First-principles data

orthorhombic Al3GaInN5 (Imm2, no. 44) by DFT (r2SCAN) (remark: doubtful) → hole effective mass mh* harmonically averaged over directions 0.752 m_e
rhombohedral Pb2CdSnSe4 (R3m, no. 160), uniaxial [0001] strain of -1.6% by DFT (PBEsol) → strain energy Es 0.992 meV atom⁻¹, σ (uniaxial, tension positive) -0.743 GPa
tetragonal Ag3CuCl4 (I-42m, no. 121) by mBEEF → formation energy -0.61 eV per atom
InAl2 (I4/mmm) by DFT (r2SCAN) → ρ_calc 4.844 g/cm^3, mean distance to the closest neighbouring atom 2.871 Å, lattice constant a 3.027 Å, cell length c 12.63 Å, average distance from the Al site to its 12 nearest neighbors 2.978 Å
antiperovskite Ca3AuN by SOGGA → density of states within about 0.2 eV of the Fermi energy 0.506 states/eV per atom
tetragonal WMoRu (P4/nmm, no. 129) by SevenNet-l3i5 (machine-learned potential) → bulk modulus 270 GPa
Na3InI2Cl4 (P-1), +2% biaxial strain in the (001) plane by PET-OMAD-S+D3(BJ) (machine-learned potential) → mean atomic volume 28.0 Å^3/atom
rhombohedral MgCd3S2Se2 (R3m, no. 160), at 1.5 GPa by HISS → calculated smallest valence-to-conduction band gap at the same k-point 2.261 eV
orthorhombic AlTaPt2 (Pmm2, no. 25) by MS2 → density of states within about 0.2 eV of the Fermi energy 0.431 states/eV per atom, mean Fermi speed 4.771 10⁵ m/s
tetragonal Ir2InGa (P4/mmm, no. 123) by DFT (LDA) → mean atomic volume 15.0 Å^3/atom
rhombohedral indium monotelluride (R3m, no. 160) by DFT (LDA) → mean atomic volume 34.2 Å^3/atom [expt.: InTe (Fm-3m): volume 29.22 Å³/atom (diffraction)]
rhombohedral Mg3BeS4 (R-3m, no. 166) by PET-MAD-S 1.6 (machine-learned potential) → lowest zone-center optical phonon frequency (negative if imaginary) -212.0 cm⁻¹
Zr3TiBi2As2 (P3m1) by DFT (PBEsol) → density of states within about 0.2 eV of the Fermi energy 0.305 states/eV per atom, Voigt–Reuss–Hill shear modulus 58.71 GPa, Hill Young's modulus EH 149.3 GPa, elastic stiffness coefficient c11 157.6 GPa, elastic stiffness coefficient c12 75.63 GPa, elastic stiffness coefficient c13 86.86 GPa
Ta2Mo3 (Fmmm) by rev-vdW-DF2 → formation energy -0.07 eV per atom
orthorhombic silicon diselenide (Ibam, no. 72), at the lattice parameters of SiS2 by HSE06+D3 → calculated smallest valence-to-conduction band gap at the same k-point 2.918 eV
tetragonal Mg2SSe (P-4m2, no. 115), uniaxial [001] strain of +1.2% by PET-MAD-S 1.6 (machine-learned potential) → strain energy Es 0.357 meV atom⁻¹, σ (uniaxial, tension positive) 0.385 GPa